DFT results

At the PBE+U level, F6 Mn1 Na1 Rb2 (I4/mmm) shows a unit-cell edge length a of 6.017 Å and a unit cell dimension c of 8.870 Å. Experiment gives it a = 5.915, c = 8.66 Å (diffraction).
According to GGA-PBE, InGaSbAs3 (P3m1) has a lowest zone-center optical phonon frequency (negative if imaginary) of 43.23 cm^-1.
At the PET-OMat-S (machine-learned potential) level, ordered Ba0.5Ca0.5Sb2 (Pm) (ε_biax = +1.6% in the (001) plane) shows a V/N of 34 A^3/atom.
At the r²SCAN level, tetragonal BaTiO3 (remark: without LO-TO splitting) shows a top zone-centre optical mode of 552 cm^-1. Measurements on it find a highest zone-centre phonon of 515 cm⁻¹ (single crystal, Raman).
At the r²SCAN level, Cd1 Cu1 (Pm-3m) shows a V/N of 16 A^3/atom.
At the r2SCAN+D3(BJ) level, ordered W0.5Mo0.5S2 (P-6m2) (ε_[0001] = +1%, uniaxial) (remark: without LO-TO splitting) shows a top zone-centre optical mode of 473 cm^-1.
According to GFN1-xTB (tight binding), Ge1 N4 Si2 (Pm) (ε_[100] = -1.5%, uniaxial) has a calculated bandgap energy of 3.7 eV.
According to GGA-PBEsol, Ga1 In1 O4 Zn1 (R3m) ((0001)-plane biaxial strain: +2.4%, cell clamped out of plane) has an average nearest-neighbor distance of 2.014 Å, a minimum first-shell coordination distance d_min of Zn of 2.004 Å and a maximum first-shell bond length around zinc of 2.034 Å.